{"formula": "MnP-type IrSi", "xc": "PBE", "volume [Å³ per atom]": 14.4, "lab value": "volume 13.99 Å³/atom (diffraction)"}
{"formula": "AlGaB2N4", "sg": "Amm2", "xc": "WC", "calculated band gap [eV]": 3.03}